Simulation summary

crystal	space group	functional	average volume per atom [Å³/atom]	observed
CsTbCdTe3	Cmcm	PBE	39	volume 37.03 Å³/atom (293 K, diffraction)
CaGdAlTiO6	Pc	r2SCAN+U	11	-
Ba2CrWO6	I4/mmm	r2SCAN+U	14	-
BaMg2FeH8	P-3m1	r2SCAN	10	-
NbCI	Pmmn	r2SCAN+rVV10	23	-
RaSr2SeBr4	I4/mcm	r2SCAN+rVV10	31	-
K2Ni3S2	R-3m	r2SCAN	24	-
lanthanum(III) telluride	R-3c	r2SCAN+rVV10	34	-
Ba2ScUO6	Fm-3m	PBE	16	-
germanium disulfide	I-42d	r2SCAN	24	volume 22.88 Å³/atom (diffraction)
RbAg3Se2	P-3m1	r2SCAN	31	RbAg3Se2 (C2/m): volume 24.75 Å³/atom (diffraction)
LuMgPt2	Fm-3m	r2SCAN	18	-
Cs2AuBr4	Cmmm	r2SCAN+rVV10	38	-
V3Co2P	Fd-3m	r2SCAN	12	-
Bi2Al5Se8Br5	P3m1	r2SCAN+D4	28	-
NaNiRuF6	P312	r2SCAN+rVV10	11	-
V2Fe4ZnSn	P4/mmm	r2SCAN	14	-
TlTeBrCl6	P3m1	r2SCAN+rVV10	37	-
TaWN	P4/nmm	r2SCAN	12	-
VTcBr2Cl4	Cm	r2SCAN+U+rVV10	25	-
La2SnSe4	I-42d	r2SCAN	27	-
Zn2B2O5	C2/c	r2SCAN	11	-
SeBrCl3	I-43m	r2SCAN+D4	30	-
Sr2FeTiO6	C2/m	r2SCAN	12	-
cadmium arsenide	P4_2/nmc	r2SCAN+rVV10	25	Cd3As2 (I41/acd): volume 25.36 Å³/atom (100 K, diffraction)
LaNi3Zn2	P6/mmm	r2SCAN	15	-
Pb3Mn2Ru2O12	P-4m2	r2SCAN+rVV10	12	-
KMnVO4	Cmcm	r2SCAN+U	14	KMnVO4 (P21/c): volume 14.10 Å³/atom (293 K, diffraction)
RbMn3O6	Cm	r2SCAN	15	-
lithium metasilicate	Cc	HSE06	10	Li2SiO3 (Cmc21): volume 9.83 Å³/atom (298 K, diffraction)
SrCdSe2	R-3m	r2SCANh	27	-
TiCuGe	P6_3mc	r2SCAN	14	-